1. hexagonal Hf3Si3N8 (P-6, #174): PET-OMat-S+D3(BJ) (machine-learned potential) (remark: without LO-TO splitting) highest-frequency Γ mode without LO–TO splitting 958 cm-1
2. tetragonal LaScP (I4/mmm, #139): PBEsol (remark: without LO-TO splitting) highest-frequency Γ mode without LO–TO splitting 273 cm-1
3. cubic BAs (F-43m, #216), biaxially strained by -2.4% in the (001) plane: GFN1-xTB (tight binding) (remark: without LO-TO splitting) highest-frequency Γ mode without LO–TO splitting 735 cm-1 [lab value: unstrained BAs (zinc blende, F-43m): highest zone-centre phonon 698 cm⁻¹ (single crystal, 294 K, Raman spectroscopy)]
4. WRe (Cmmm), +2% biaxial strain in the (100) plane, other dimensions held: EAM (force field) (remark: without LO-TO splitting) highest-frequency Γ mode without LO–TO splitting 176 cm-1
5. wurtzite ZnO (P6_3mc, #186), uniaxial strain ε = +2.4% along [0001]: r2SCAN (remark: without LO-TO splitting) highest-frequency Γ mode without LO–TO splitting 544 cm-1 [lab value: unstrained ZnO (P63mc): highest zone-centre phonon 551.7 cm⁻¹ (single crystal, 10 K, inelastic neutron scattering)]
6. orthorhombic ZrNbW2N4 (Pmm2, #25): PET-OMat-S (machine-learned potential) (remark: without LO-TO splitting) highest-frequency Γ mode without LO–TO splitting 629 cm-1
7. calcite-type AlBO3, biaxially strained by +1.5% in the (0001) plane: PBEsol (remark: without LO-TO splitting) highest-frequency Γ mode without LO–TO splitting 1213 cm-1
8. NaGaSe2 (P-6m2): PBE+D3(BJ) (remark: without LO-TO splitting) highest-frequency Γ mode without LO–TO splitting 290 cm-1